Calculated properties

PBEsol gives β-quartz GeO2 (remark: without LO-TO splitting) a top zone-centre optical mode of 1005 cm^-1. Experiment gives GeO2 (rutile-type, P42/mnm) a highest zone-centre phonon of 873 cm⁻¹ (300 K, micro-Raman spectroscopy).
PBE+D3(BJ) predicts that 1T-PtSe2 (P-3m1) (-1.2% biaxial strain in the (0001) plane) (remark: without LO-TO splitting) has a top zone-centre optical mode of 219 cm^-1.
PBEsol gives zinc-blende GaN (F-43m, no. 216) (+1% biaxial strain parallel to (001)) (remark: without LO-TO splitting) a top zone-centre optical mode of 531 cm^-1. Experiment gives unstrained GaN (F-43m) a highest zone-centre phonon of 552 cm⁻¹.
PBEsol predicts that MgZnO2 (P4/mmm) (+3% uniaxial strain along [110]) (remark: without LO-TO splitting) has a top zone-centre optical mode of 510 cm^-1.